We ran r²SCAN on YSc2In3N6 in P4mm and found that its lattice constant a is 3.299 Å and its lattice constant c is 13.89 Å. When Pt3B2 in R-3c is calculated with r²SCAN, the formation energy is -0.2 eV/atom. We ran HSE06+BSE on a two-dimensional (2D) nanosheet of ordered W0.5Mo0.5STe in Pm (1 layer) and found that its binding energy of the lowest direct exciton is 0.483 eV and its energy of the lowest bright exciton is 1.490 eV. When FeB-type ZrSi is calculated with r²SCAN, the lattice constant a is 7.006 Å, the lattice constant b is 3.795 Å, the lattice constant c is 5.314 Å, the density is 5.609 g/cm³, the mean distance to the nearest neighbour is 2.601 Å and the shortest distance between two atoms is 2.464 Å. As measured, ZrSi (Pnma) has a = 6.993, b = 3.784, c = 5.3 Å (powder, Debye-Scherrer XRD, on the paper's own axes) and a density of 5.56 g/cm³ (B27 orthorhombic). We ran HISS on a neutral Zr-on-Ta antisite (site 3 of 5) in Zr3Ta5C8 in Cm (48-atom cell) and found that its density of states within about 0.4 eV of the Fermi level is 0.202 states/eV per atom. We ran GGA-PBEsol on Ta4V5WC5 in P3m1 and found that its density of states within about 0.4 eV of the Fermi level is 0.466 states/eV per atom. We ran LDA on Cu2Al (10-10) in P-3m1 (3.6 Å film) (remark: doubtful: it includes the strain energy of another functional's geometry) and found that its surface energy is 1.9 J/m2. When a neutral Te vacancy defect (6-fold site) in Ba2Bi2O2Te3 in C2/m (27-atom cell, from the pure elements) is calculated with rev-vdW-DF2 (remark: doubtful: it includes the strain energy of another functional's geometry), the formation energy is 2.0 eV.